First-principles data

NaSbBr4 (space group No. 13) / r2SCAN+rVV10 / net moment: 0.00 μB/atom
GaMn3N (space group No. 221) / r2SCAN meta-GGA / bulk modulus: 110 GPa
TcPd15Se32 (space group No. 2) / r2SCAN meta-GGA / bulk modulus: 55 GPa
Ga2InTm5 (space group No. 140) / r2SCAN meta-GGA / energy of the cheapest swap of two unlike atoms: 0.52 eV
Ti8MgCa7O24 (space group No. 119) / HSE06 hybrid DFT / energy of formation: -3.21 eV/atom
SrO2 (space group No. 71) / r2SCAN meta-GGA / volume: 15.2 Å³/atom; vs measured: SrO2 (I4/mmm): volume 13.76 Å³/atom (diffraction)
CaTi4(PO4)6 (space group R-3) / HSE06 hybrid DFT / theoretical band gap: 4.64 eV
Sn4Pr3Li4 (space group No. 71) / r2SCAN meta-GGA (remark: 4f moments left out) / net moment: 0.00 μB/atom